compound  space group  system  method  remark  result  lab value
Li2ScGa  Fm-3m, #225  -  r2SCAN  -  G 45 GPa; Young's modulus of elasticity 105 GPa  -
La3ZrN4  I-43m, #217  -  r2SCAN  -  mean atomic volume 16.6 Å³ per atom  -
Bi2GaSnTe6  P21/m  -  r2SCAN+rVV10  -  E_form -0.27 eV atom⁻¹  -
FeCoP  F-43m  -  r2SCAN  -  E_form -0.26 eV atom⁻¹  -
BiRuO3F2  C2/c, #15  -  r2SCAN  -  net magnetic moment μ 0.00 μB per atom  -
Ba3NiTe4  Pmmn, #59  -  r2SCAN  -  mean atomic volume 37.5 Å³ per atom  -
NbS3-HP  P2_1/m, #11  -  r2SCAN+rVV10  -  E_form -0.97 eV atom⁻¹  -
LaTeSO6  C2/m, #12  -  r2SCAN+rVV10  -  volumetric mass density 4.87 g cm⁻³; ΔE vs. competing phases 93 meV atom⁻¹; atomisation energy per atom 5.07 eV atom⁻¹  -
Mn2HgSn  P4/mmm, #123  -  r2SCAN+rVV10  -  volumetric mass density 9.64 g cm⁻³; atomisation energy per atom 2.76 eV atom⁻¹; D(E_F) 0.498 per eV per atom  -
WCu3As4  P-6m2  -  r2SCAN+rVV10  -  mean atomic volume 16.2 Å³ per atom  -
Sc5MgSi  C2/m, #12  -  r2SCAN  -  volumetric mass density 2.88 g cm⁻³; atomisation energy per atom 4.06 eV atom⁻¹; D(E_F) 0.76 per eV per atom  -
Th2SnO2  I4/mmm, #139  -  r2SCAN  -  net magnetic moment μ 0.00 μB per atom  -
TaCN3  R32, #155  -  r2SCAN+rVV10  -  E_form -0.42 eV atom⁻¹  -
GeNbO4  R-3m, #166  -  r2SCAN  the magnetic order is undecided  net magnetic moment μ 0.00 μB per atom  -
La3Zr5Ta2  Pmmn  -  r2SCAN  -  net magnetic moment μ 0.00 μB per atom  -
Ni4Bi2S  P1, #1  -  r2SCAN+rVV10  the magnetic order is undecided  maximum atomic magnetic moment μ_max 0.84 Bohr magnetons; magnetisation μ_0M 0.15 T; magnitude of the spin polarisation P at the Fermi energy 45 %; energy gain of the FM state over the most stable alternative spin configuration 0.0 meV per magnetic atom  -
RbSnBi  P6_3mc, #186  treated as non-magnetic  r2SCAN  -  calculated energy band gap 0.16 eV  -
Mn2Tl3As2  I4/mmm, #139  -  r2SCAN  -  incompressibility 39 GPa  -
YFeCuGe2  P2_1/m, #11  -  PBEsol  -  incompressibility 121 GPa  -
cubic SrVO3  Pm-3m, #221  double counting: following, bands: r2scan, kelvin: 600  r2SCAN+DMFT at 600 K, paramagnetic  -  DMFT spectral gap in the paramagnetic state 0.0 eV  -
ZrF4  P2_1/c, #14  treated as non-magnetic  r2SCAN+U+rVV10  -  mean atomic volume 11.8 Å³ per atom  ZrF4 (P42/m): volume 12.04 Å³/atom (293 K, diffraction)
Cu3P2  P2_1/c, #14  treated as non-magnetic  r2SCAN+rVV10  -  mean atomic volume 13.5 Å³ per atom  -
NbSi2N4  P63/mmc  -  r2SCAN  -  maximum atomic magnetic moment μ_max 0.37 Bohr magnetons; magnetisation μ_0M 0.00 T; energy gain of the FM state over the most stable alternative spin configuration -4 meV per magnetic atom  -
MgNi6Zn  Fm-3m, #225  -  a learned potential, on a structure that the potential relaxed and DFT didn't  -  volume after relaxation with a machine-learning interatomic potential instead of DFT 11.50 Å³ per atom; E_f (MLIP energy and geometry, not DFT-relaxed) -0.084 eV atom⁻¹; machine-learned force field energy above the hull of competing phases (MLFF-optimised geometry, not optimised by DFT) 57 meV atom⁻¹  -